[PBE] monoclinic RuCoSn2 (P2_1), (010) plane strained biaxially by +0.5% (remark: doubtful): electronic density of states near the Fermi level (within about 0.2 eV) = 0.513 states/eV per atom, spin polarization near the Fermi level = -47.89 %
[SevenNet-l3i5 (machine-learned potential)] rhombohedral ZnTiCS (R3m): atomic volume = 18 A^3/atom
[PET-MAD-S 1.6 (machine-learned potential)] phenacite-type trigermanium tetranitride, (0001) plane strained biaxially by -1.5%: atomic volume = 12 A^3/atom
[PBE] orthorhombic HoCoIn (Pnma): unit-cell edge length a = 6.969 angstrom, b-axis lattice constant = 4.047 angstrom, unit-cell parameter c = 8.453 angstrom
[LDA] trigonal ScGaN2 (P3m1), (11-20) plane strained biaxially by +3% (remark: doubtful): hole conductivity effective mass (directional harmonic mean) = 0.977 m0
[LDA] cubic Al2Ru (Fm-3m): electronic density of states near the Fermi level (within about 0.2 eV) = 0.397 states/eV per atom, average vF = 7.840 10⁵ m/s
[PBE] perovskite gadolinium scandium oxide, (001) plane strained biaxially by -1.5%: total magnetic moment per atom = 1.4 Bohr magnetons per atom
[PBEsol] trigonal Co2PtSi6 (P-3m1): electronic density of states near the Fermi level (within about 0.2 eV) = 0.253 states/eV per atom
[MACE-MPA-0 (machine-learned potential)] trigonal Ta3Nb3Ru2C4 (P-3m1), -1% [1-100] uniaxial strain: atomic volume = 13 A^3/atom
[PBE+D3(BJ)] monoclinic Sn3PtS6Se2 (Cm): hole conductivity effective mass (directional harmonic mean) = 0.575 m0
[PBEsol] tetragonal Pb2HfSnO6 (P4/mmm), P = 8 GPa: atomic volume = 13 A^3/atom
[GW (G₀W₀@PBE)] hexagonal InGaS2 (P-6m2): calculated band gap = 1.9 eV
[rigid-ion Morse (force field)] tetragonal BaCaTi2O6 (P4mm), +1% [110] uniaxial strain (remark: doubtful): energy difference ΔE with respect to the unstrained lattice = 0.953 meV atom⁻¹, stress along the uniaxial loading direction (positive for tension) = 2.494 GPa
[CHGNet 0.3.0+D3(BJ) (machine-learned potential)] orthorhombic InAlO3 (Imma), (010) plane strained biaxially by -1%: atomic volume = 10 A^3/atom
[SevenNet-l3i5 (machine-learned potential)] monoclinic AgCu5I6 (Pm): atomic volume = 29 A^3/atom
[PBEsol] orthorhombic WTaSi2 (Pmc2_1): electronic density of states near the Fermi level (within about 0.2 eV) = 0.617 states/eV per atom
[MACE-MPA-0 (machine-learned potential)] tetragonal TiZrO4 (P-4m2): atomic volume = 11 A^3/atom
[PBE] orthorhombic Nb2CSi (Pmmn), P = 16 GPa: atomic volume = 13 A^3/atom
[PBE] orthorhombic SrPbTi2O6 (Pmm2): static dielectric constant κ = 26 [experiment: SrPbTi2O6 (alloy, P4mm): static permittivity 813 (298 K, dielectric measurement at 100 Hz)]
[r2SCAN] hexagonal TaAl2 (P6_222): atomic volume = 17 A^3/atom
[CHGNet 0.3.0 (machine-learned potential)] C, sheet, +4% uniaxial strain in its plane, at right angles to a shortest lattice vector: min. optical phonon freq. at Γ (imag. as negative) = 480.5 cm⁻¹
[PBE] hexagonal La3AgGeS7 (P6_3), (0001) plane strained biaxially by +2%, remaining dimensions unchanged: hole conductivity effective mass (directional harmonic mean) = 1.137 m0, energy difference ΔE with respect to the unstrained lattice = 7.172 meV atom⁻¹, average in-plane normal stress (+ tensile, − compressive) = 2.449 GPa
[PBE+D3(BJ)] 1T-tantalum disulphide: K0 = 53 GPa
[PBE] Pb2ZrSnO6 (R3m), -2.25% uniaxial strain along [0001]: unit-cell edge length a = 5.919 angstrom, unit-cell parameter c = 14.34 angstrom, density ρ = 8.247 g cm⁻³, mean NN distance = 2.138 angstrom, min. Sn–1NN distance = 2.050 angstrom, first-shell Sn bond distance (max.) = 2.121 angstrom
[PBEsol] wolframite-type manganese tungsten oxide, magnetic ordering: ferromagnetic: unit-cell edge length a = 4.733 angstrom, b-axis lattice constant = 5.712 angstrom, unit-cell parameter c = 4.983 angstrom, density ρ = 7.465 g cm⁻³, mean NN distance = 1.897 angstrom, lattice angle β of the conventional cell = 91.16 ° [experiment: MnWO4 (huebnerite, P2/c): density 7.1 g/cm³; MnWO4 (monoclinic wolframite, P2/c): a = 4.823, b = 5.753, c = 4.992 Å (1.5 K, diffraction, on the paper's own axes)]
[LDA] rhombohedral SrAl2ZrO6 (R32), in the BaAl2ZrO6 lattice: calculated min. direct gap = 3.346 eV
[PBEsol] trigonal HgMgSe2 (P3m1): K0 = 49 GPa
[MACE-MPA-0 (machine-learned potential)] tetragonal La2NiAlO6 (P4/mmm): Voigt–Reuss–Hill shear modulus = 101.8 GPa, isotropic Young's modulus in the Voigt–Reuss–Hill (VRH) scheme = 257.5 GPa, elastic stiffness c11 = 309.9 GPa, elastic stiffness c12 = 121.5 GPa, elastic stiffness c13 = 128.0 GPa, elastic stiffness c33 = 270.4 GPa
[SCAN] trigonal InGaSb2 (P3m1): E_form = -0.1 eV/atom
[PBE] trigonal InVC2 (P3m1), P3m1 ordering, 40% unlike pairs: density ρ = 5.573 g cm⁻³, mean NN distance = 1.986 angstrom, unit-cell edge length a = 3.470 angstrom, unit-cell parameter c = 21.69 angstrom
[PBEsol] trigonal InScN2 (P3m1): atomic volume = 14 A^3/atom
[PBE+D3(BJ)] WSeTe (P-6m2) (remark: doubtful): static dielectric constant κ = 16